AuSrP [P6_3/mmc] / N12 / lowest optical phonon at the zone centre (negative if imaginary) 57.25 cm⁻¹
NiRuY2 [P4/mmm] / DFT-r2SCAN / formation energy -0.37 eV per atom
FrBe2BO3F2 [R32], -2% biaxial strain in the (0001) plane / DD-r2SCANH / theoretical smallest direct gap 9.800 eV
BaSrCa2O2Se2 [P3m1] / DFT-HSE06 / theoretical smallest direct gap 3.625 eV
HgZn3Sr4As4 [P1] / DFT-HSE06 (remark: doubtful) / theoretical smallest direct gap 1.429 eV
Zn3Cd2Te5 [I-4m2] / DFT (LDA) / volume 29.0 Å³ per atom
LuScNb2O8 [Cm] / DFT-PBEsol / formation energy -3.13 eV per atom
CuPdRhHf [Pmmm] / vdW-DF3-opt1 / formation energy -0.72 eV per atom
RhNaF6 [R-3], -2.4% biaxial strain in the (0001) plane, other dimensions held / DFT-PBEsol / net magnetic moment 0.25 μB per atom
Bi2O2ClI [P4mm] / DFT-HSE06 / theoretical band gap 2.29 eV [lab value: Bi2O2ClI (alloy, P4/nmm): band gap 1.86 eV (optical absorption edge)]
Ca2KRbSb2 [P4mm] / DFT-PBEsol / bulk modulus 20 GPa
InZnPtRh [Pmmm] / DFT-HSE06 / lowest optical phonon at the zone centre (negative if imaginary) 100.4 cm⁻¹